scheelite-type scandium orthovanadate in No. 88, (001) slab, d_slab = 5.3 Å / HISS / calculated electronic band gap: 5.47 eV; vs experimental value: bulk ScVO4 (I41/amd): optical gap 3.49 eV (77 K, lowest band of the luminescence excitation spectrum)
magnesium copper phosphide (MgCuP) in No. 129, (001) slab, d_slab = 6.1 Å / sX-LDA (remark: doubtful: it includes the strain energy of another functional's geometry) / surface energy per unit area: 0.89 J m⁻²
rubidium palladium hydride (Rb₂PdH₄) in No. 139, (100) slab, d_slab = 6.0 Å / hybrid DFT (HSE06) / surface energy per unit area: 0.19 J m⁻²
InB₂P₂As in No. 156, (112̄0) slab, d_slab = 7.0 Å / r2SCAN+SOC (remark: doubtful: it includes the strain energy of another functional's geometry) / surface energy per unit area: 0.45 J m⁻²